{"compound": "BeTe", "space_group": "F-43m", "measured": "BeTe (F-43m): C11 89 GPa (film, Raman frequencies of folded acoustic phonons)", "method": "DFT (PBEsol)", "VRH shear modulus G [GPa]": 40.69, "Young's modulus (Voigt–Reuss–Hill average) [GPa]": 99.66, "elastic modulus C11 [GPa]": 99.96, "elastic modulus C12 [GPa]": 40.53, "elastic modulus C44 [GPa]": 50.22}
{"compound": "L12 ScPd3", "space_group": "Pm-3m", "measured": "a = 3.969 Å (diffraction)", "method": "DFT (PBEsol)", "theoretical density [g cm⁻³]": 9.856, "mean nearest-neighbor separation [Å]": 2.789, "lattice parameter a [Å]": 3.944, "average distance from the Pd site to its 12 nearest neighbors [Å]": 2.789}
{"compound": "delta-TiCu", "space_group": "P4/mmm", "measured": "TiCu (P4/nmm): formation enthalpy -22.25 kJ/mol, or -0.1153 eV/atom (calorimetry)", "method": "DFT (PBE)", "E_f [eV/atom]": 0.0}
{"compound": "α-Ti", "space_group": "P63/mmc", "system": "-1.2% biaxial strain in the (0001) plane", "method": "DFT (PBEsol)", "ρ0λ within the basal plane [10⁻¹⁶ Ω m²]": 12.79, "out-of-plane (c-axis) ρλ product [10⁻¹⁶ Ω m²]": 9.576, "E_strain [meV per atom]": 3.214, "average in-plane stress (tensile positive) [GPa]": -2.491}
{"compound": "pyrite-type NiP2", "method": "PET-OMAD-S (machine-learned potential)", "compression modulus [GPa]": 165}
{"compound": "BaAlSi", "space_group": "P-6m2", "method": "DFT (PBEsol)", "room-temperature resistivity [micro-ohm cm]": 74}
{"compound": "AlSb", "measured": "volume 28.86 Å³/atom (diffraction)", "method": "rSCAN", "volume [A^3/atom]": 30}
{"compound": "D03 Cu3Al", "system": "+2.4% biaxial strain in the (001) plane, other dimensions held", "method": "EAM (force field)", "remark": "without LO-TO splitting", "highest optical phonon frequency at Γ [cm⁻¹]": 332}
{"compound": "TiW3", "space_group": "P4/mmm", "method": "DFT (PBEsol)", "D(E) averaged from about 0.2 eV below to about 0.2 eV above EF [states/eV per atom]": 0.679, "average band velocity magnitude at EF [10⁵ m/s]": 6.072, "isotropically averaged Drude plasma energy [eV]": 7.214, "ab-plane unscreened plasma frequency [eV]": 7.355, "ħω_p,c [eV]": 6.923, "mean ρ0 × λ over crystal directions [10⁻¹⁶ Ω m²]": 6.922}
{"compound": "antifluorite K2PtCl6", "measured": "volume 24.95 Å³/atom (8 K, diffraction)", "method": "DFT (PBEsol)", "volume [A^3/atom]": 25}
{"compound": "ScAuGe", "space_group": "P63mc", "measured": "a = 4.308, c = 6.846 Å (diffraction)", "method": "DFT (PBEsol)", "theoretical density [g cm⁻³]": 9.567, "mean nearest-neighbor separation [Å]": 2.659, "lattice parameter a [Å]": 4.310, "c-axis length [Å]": 6.787, "average distance from the Sc site to its 14 nearest neighbors [Å]": 3.077}
{"compound": "L12 NbIr3", "system": "on the lattice of HfIr3", "method": "PET-MAD-S 1.6 (machine-learned potential)", "remark": "without LO-TO splitting", "highest optical phonon frequency at Γ [cm⁻¹]": 155}